Simulation summary

[SevenNet-l3i5 (machine-learned potential)] rhombohedral BiPb6Na2SbO12 [R-3] (remark: without LO-TO splitting): highest zone-center phonon = 566 cm-1
[DFT-r2SCAN] Bi2S3, sheet, +2% biaxial strain in its plane (remark: without LO-TO splitting): highest zone-center phonon = 295 cm-1
[MACE-MPA-0 (machine-learned potential)] Ti2La2O7 pyrochlore, +1% biaxial strain in the (001) plane (remark: without LO-TO splitting): highest zone-center phonon = 679 cm-1
[GFN1-xTB (tight binding)] Ga2Al3As4Bi [R3m] (remark: without LO-TO splitting): highest zone-center phonon = 318 cm-1
[DFT-PBEsol] hexagonal Ca2AsBr [P-6m2] (remark: without LO-TO splitting): highest zone-center phonon = 212 cm-1
[MACE-MPA-0 (machine-learned potential)] tetragonal SnZr3Ba4O12 [P4/mmm], -1% biaxial strain in the (001) plane (remark: without LO-TO splitting): highest zone-center phonon = 689 cm-1
[GFN1-xTB (tight binding)] orthorhombic B2NP [Cmm2] (remark: without LO-TO splitting): highest zone-center phonon = 1183 cm-1
[CHGNet 0.3.0 (machine-learned potential)] hexagonal Al3ScC3 [P63/mmc], +1% uniaxial strain along [0001] (remark: without LO-TO splitting): highest zone-center phonon = 651 cm-1
[DFT-PBE] Pb2SSe [R-3m] (remark: without LO-TO splitting): highest zone-center phonon = 182 cm-1
[DFT-PBE] tetragonal MgCl2 [P42/mnm], +1% biaxial strain in the (001) plane (remark: without LO-TO splitting): highest zone-center phonon = 312 cm-1
[DFT-r2SCAN] B1 YN (remark: without LO-TO splitting): highest zone-center phonon = 205 cm-1
[DFT-r2SCAN] cubic perovskite CaMoO3 [Pm-3m], on the lattice of SrMoO3 (remark: without LO-TO splitting): highest zone-center phonon = 627 cm-1
[SevenNet-0 (machine-learned potential)] PdNi3Si8 [Cmmm] (remark: without LO-TO splitting): highest zone-center phonon = 328 cm-1
[DFT-PBEsol] orthorhombic perovskite TiBaO3, -0.8% biaxial strain in the (001) plane (remark: without LO-TO splitting): highest zone-center phonon = 527 cm-1 [lab value: unstrained TiBaO3 (Amm2): highest zone-centre phonon 532 cm⁻¹ (Raman scattering)]
[PET-OMat-S (machine-learned potential)] Mo2CrN3 [Cmc21] (remark: without LO-TO splitting): highest zone-center phonon = 624 cm-1
[optB88-vdW] hexagonal Ga2Sr [P6/mmm], -1.5% uniaxial strain along [1-100] (remark: without LO-TO splitting): highest zone-center phonon = 244 cm-1
[PET-MAD-S 1.6+D3(BJ) (machine-learned potential)] CaZnF2I2 [R-3m] (remark: without LO-TO splitting): highest zone-center phonon = 447 cm-1
[DFT-PBEsol] hexagonal ZrSiO4 [P-6m2] (remark: without LO-TO splitting): highest zone-center phonon = 1174 cm-1 [lab value: ZrSiO4 (zircon, tetragonal, I41/amd): highest zone-centre phonon 1008 cm⁻¹ (Raman spectroscopy)]
[PET-OMat-S (machine-learned potential)] CsHf2P2 [I4/mmm] (remark: without LO-TO splitting): highest zone-center phonon = 317 cm-1
[DFT-r2SCAN] macedonite (TiPbO3) (remark: without LO-TO splitting): highest zone-center phonon = 741 cm-1 [lab value: highest zone-centre phonon 626.8 cm⁻¹ (tetragonal perovskite, ceramic, 300 K, unpolarised Raman)]
[DFT-PBE] WSe2, sheet (remark: without LO-TO splitting): highest zone-center phonon = 299 cm-1
[PBE+D3(BJ)] trigonal Mo2S2SeTe [P3m1], -1% uniaxial strain along [0001] (remark: without LO-TO splitting): highest zone-center phonon = 444 cm-1
[DFT-PBEsol] Sc2GaAl2N5 [R-3m] (remark: without LO-TO splitting): highest zone-center phonon = 738 cm-1
[DFT-PBEsol] tetragonal TiO2 [P42/nmc], on the lattice of HfO2 (remark: without LO-TO splitting): highest zone-center phonon = 577 cm-1 [lab value: unstrained TiO2 (rutile, P42/mnm): highest zone-centre phonon 826 cm⁻¹ (B2g, highest Raman-active mode)]